First-principles data

Crystal & Symmetry & Case & Theory & Remark & Result & expt. \\
\hline
HfFe6Ge6 & P6/mmm & - & DFT (PBEsol) & - & N(E) within ~0.4 eV of EF 0.891 states/eV per atom; spin polarisation in the vicinity of the Fermi level -24.32 %; largest on-site spin moment 1.843 Bohr magnetons & ordered moment 1.9 μB (for Fe, powder neutron diffraction at low temperature) \\
AlPN2 & P3m1 & fixed AlBN2 cell & PBE+D3(BJ) & - & N(E) within ~0.4 eV of EF 0.135 states/eV per atom & - \\
TaNb6P7 & R-3m & - & r2SCAN+SOC & - & N(E) within ~0.4 eV of EF 0.676 states/eV per atom & - \\
Cd3Zn3S5Se & Pmm2 & at p = 8 GPa & r2SCAN meta-GGA & doubtful & N(E) within ~0.4 eV of EF 0.049 states/eV per atom & - \\
Nb6C5N & C2/m & - & r2SCAN meta-GGA & - & N(E) within ~0.4 eV of EF 0.341 states/eV per atom & - \\
Ta5W2C7 & R-3m & +1.5% biaxial strain parallel to (0001) & DFT (PBE) & - & N(E) within ~0.4 eV of EF 0.374 states/eV per atom; E_strain 8.858 meV/atom; mean in-plane stress σ∥ (positive = tensile) 8.441 GPa & - \\
MnGa4 & Im-3m & uniaxial strain ε = -3% along [110] & MS2 & - & N(E) within ~0.4 eV of EF 0.247 states/eV per atom; largest on-site spin moment 1.301 Bohr magnetons; E_strain 8.799 meV/atom; σ (uniaxial, tension positive) -5.499 GPa & unstrained MnGa4 (cubic PtHg4 type, Im-3m): ordered moment 0.8 μB (for Mn, 1.5 K, neutron powder diffraction) \\
W2TaReS8 & P-6m2 & -2% uniaxial strain along [11-20] & PBE+D3(BJ) & - & N(E) within ~0.4 eV of EF 0.367 states/eV per atom; spin polarisation in the vicinity of the Fermi level 12.91 %; largest on-site spin moment 0.389 Bohr magnetons; E_strain 4.121 meV/atom; σ (uniaxial, tension positive) -3.700 GPa & - \\
Cu3Se2Te & P3m1 & +2% biaxial strain parallel to (0001) & DFT-LDA & - & N(E) within ~0.4 eV of EF 0.348 states/eV per atom & - \\
monoclinic Ni4B3 & - & +1.5% biaxial strain parallel to (100) & DFT (PBE) & - & N(E) within ~0.4 eV of EF 0.446 states/eV per atom; E_strain 3.675 meV/atom; mean in-plane stress σ∥ (positive = tensile) 4.528 GPa & - \\
WPO5 & Pnma & - & DFT (PBEsol) & doubtful & N(E) within ~0.4 eV of EF 0.367 states/eV per atom & - \\
TaTiN2 & P-6 & +1.5% biaxial strain in the (0001) plane & r2SCAN meta-GGA & - & N(E) within ~0.4 eV of EF 0.356 states/eV per atom & - \\
Li2TiO3 & C2/m & C2/m order with 39% unlike pairs & RPBE & doubtful & N(E) within ~0.4 eV of EF 0.339 states/eV per atom & - \\
rhombohedral Sb & R-3m & - & PBEsol+SOC & doubtful & N(E) within ~0.4 eV of EF 0.161 states/eV per atom & - \\
Zr3Ta2Nb2N7 & R3m & - & DFT-LDA & - & N(E) within ~0.4 eV of EF 0.392 states/eV per atom & - \\
HfTiN2 & C2/m & C2/m configuration & r2SCAN meta-GGA & - & N(E) within ~0.4 eV of EF 0.379 states/eV per atom & - \\